Simulation summary

Compound  Space group  System  measured  Theory  Result
Pd5AgSe  P4/mmm  -  -  DFT-r2SCAN  weighted surface energy of the Wulff shape 1.09 J m⁻²; flatness of the minimum-surface-energy crystal shape 1.37; elongation of the Wulff shape 1; Wulff crystal sphericity 0.93; formation energy of a 5 nm nanoparticle -0.002 eV/atom
Mg7Hg6MoTe13I  R3  -  -  r2SCAN+rVV10  bulk modulus B 37 GPa
AgS3  C2  -  -  r2SCAN+rVV10  bulk modulus B 31 GPa
VIr2Pt6  P-31m  -  -  DFT-r2SCAN  net magnetic moment μ 0.00 μ_B/atom
NaSbSe2  R-3m  -  -  r2SCAN+rVV10  cell volume per atom 25.4 A^3/atom
GaCrO4  C2/m  -  -  DFT-r2SCAN  cell volume per atom 11.8 A^3/atom
AgMgGe22O47  Pm  -  -  DFT-r2SCAN  ρ_calc 6.05 g cm⁻³; E_hull (compound itself excluded from the hull) 54 meV per atom; cohesive energy 4.88 eV/atom
MgZnSiO4  Pnma  -  -  HSEsol  calculated electronic band gap 5.25 eV
MgInGaF6  Pnma  -  -  DFT-HSE06  calculated electronic band gap 5.09 eV
SiO2  I-42d  -  SiO2 (hexagonal quartz-like): density 2.65 g/cm³; SiO2 (α-quartz, P3121): cohesive energy 6.3861 eV per atom (0 K)  DFT-r2SCAN  ρ_calc 2.23 g cm⁻³; cohesive energy 6.47 eV/atom
KZr2S3  P-3m1  -  -  DFT-r2SCAN  formation energy per atom -1.76 eV/atom
Mg4Ga2N  I41/amd  -  -  DFT-r2SCAN  modulus of rigidity 62 GPa; Young's modulus 146 GPa
Mg5Pd6Si  Cmmm  -  -  DFT-r2SCAN  cell volume per atom 15.3 A^3/atom
Nb2PSe2 (10-1)  P21/m  -  -  DFT-r2SCAN  work function 4.83 eV
Ca4V2O9  P-1  -  -  r2SCAN+U  calculated smallest direct band-gap energy Eg,dir 3.27 eV
ZnBeGaPN4  Pc  -  -  DFT-HSE06  formation energy per atom -0.74 eV/atom
LiBaYTe3  Cmcm  -  -  DFT-r2SCAN  ρ_calc 5.22 g cm⁻³; cohesive energy 4.17 eV/atom
Tl3Ga3SiSe8  P-42c  -  -  DFT-HSE06  calculated smallest direct band-gap energy Eg,dir 2.29 eV
ZrNbGa4 (11-1)  C2/m  sites: 2  -  the study of adsorption in the RPA (on RPBE's orbitals and structures)  RPA energy of atop CO relative to its most stable non-atop site 0.02 eV
moncheite (PtTe2)  -  -  PtTe2 (1T monolayer, P-3m1): band gap 0.51 eV (monolayer, film, scanning tunneling spectroscopy)  r2SCAN+D4  calculated electronic band gap 0.00 eV
Ba2LaReO6  P-1  -  -  DFT-r2SCAN  ρ_calc 7.29 g cm⁻³; E_hull (compound itself excluded from the hull) 31 meV per atom; cohesive energy 6.08 eV/atom; electronic DOS g(EF) 0.21 per eV per atom
K6Ir2O9  Cm  -  -  DFT-r2SCAN  cell volume per atom 17.7 A^3/atom
CuRh2Se2S2  F-43m  -  -  DFT-r2SCAN  formation energy per atom -0.52 eV/atom
Sc15VRu8OsPt7  Cm  -  -  DFT-r2SCAN  bulk modulus B 162 GPa